| Compound | Space group | Case | Theory | Remark | Result | expt. |
|---|---|---|---|---|---|---|
| La3P2Te | Immm | - | WC | - | formation enthalpy -1.62 eV per atom | - |
| hexagonal TiNiGa | P6̄2m | - | PBEsol | - | volume per atom 13.4 Å³ per atom | volume = 14.08 Å³/atom (diffraction) |
| monoclinic HgCd₂STe₂ | C2 | - | r²SCAN | doubtful | electron effective mass m* 0.34 m₀ | - |
| orthorhombic VGa | Cmcm | (001) biaxial strain, ε = -1.5% | PBEsol+DMFT | - | largest persistent d-electron local moment in the paramagnet 0.264 μ_B; maximum instantaneous local moment of a d shell 1.939 μ_B; quasiparticle mass renormalisation 1.351 | - |